DFT results

PET-OMAD-S (machine-learned potential) run on Al3NP2 (#156) finished: formation energy per atom = -0.59 eV atom⁻¹
LDA run on rock-salt SrSe (Fm-3m) finished: shear modulus (VRH average) = 31.50 GPa, Young's modulus E in the Hill approximation = 78.13 GPa, c11 = 119.8 GPa, c12 = 15.23 GPa, c44 = 22.15 GPa
PET-OMAD-S+D3(BJ) (machine-learned potential) run on ringwoodite (magnesium orthosilicate) finished: orientation-averaged phonon thermal conductivity at room temperature = 37.23 W/mK, average lattice thermal conductivity of the isotopically pure crystal at room temperature = 38.34 W/mK [experiment: Mg2SiO4 (forsterite, Pnma): thermal conductivity 5.573 W/(m K)]
PBE run on blue gold (In2Au), (111)-plane biaxial strain: +3% finished: min. optical phonon freq. at Γ (imag. as negative) = 90.34 cm⁻¹
LDA run on sodium chloride finished: ν (Hill average) = 0.267, polycrystalline longitudinal sound velocity = 4.857 km/s, transverse wave speed cT in a polycrystalline solid = 2.738 km/s, Debye temperature derived from elastic moduli = 331.4 K [experiment: Poisson's ratio 0.25 (rock salt), longitudinal speed of sound 4.55 km/s (halite, isotropic polycrystal average), transverse speed of sound 2.62 km/s (isotropic average), Debye temperature 281 K (representative value)]
HSE06@PBE run on K2PdC2 (P-3m1), +1.5% uniaxial strain along [0001], other dimensions held finished: calculated electronic band gap = 2.42 eV [experiment: K2PdC2 (P-3m1): optical gap 2.55 eV (at the absorption edge's inflection point, at an unstated temperature, by diffuse reflectance, on a powder)]
SevenNet-l3i5 (machine-learned potential) run on zinc silicon nitride (#166) finished: volume per atom = 8.9 Å3/atom
SevenNet-l3i5 (machine-learned potential) run on NiMo (Pm-3m) (remark: doubtful: the cell is unstable against strain in DFT) finished: c11 = 124.0 GPa, c12 = 225.3 GPa, c44 = 75.09 GPa
PET-OMAD-S (machine-learned potential) run on PtPbSeTe (#160) finished: c44 = 17.92 GPa, ν (Hill average) = 0.396, polycrystalline longitudinal sound velocity = 2.782 km/s, transverse wave speed cT in a polycrystalline solid = 1.154 km/s, Debye temperature derived from elastic moduli = 134.4 K
PBE+D3(BJ) run on brucite-type H2CdO2, (0001)-plane biaxial strain: -1.6% finished: length of lattice vector a = 3.500 Å, unit-cell parameter c = 4.655 Å, theoretical density = 4.925 g/cm^3, nearest-neighbor distance averaged over all atoms = 1.250 Å, strain perpendicular to the (0001) plane = 1.355 % [experiment: unstrained H2CdO2 (P-3m1): density 4.79 g/cm³ (given as specific gravity); unstrained H2CdO2 (hexagonal, P-3m1): a = 3.487, c = 4.679 Å]
PBEsol run on MgCdS2 (#156) finished: formation energy per atom = -1.03 eV atom⁻¹
rev-vdW-DF2 run on carbon (#166), (0001)-plane biaxial strain: -3% finished: volume per atom = 8.4 Å3/atom [experiment: unstrained C (Fd-3m): volume 5.67 Å³/atom (diffraction)]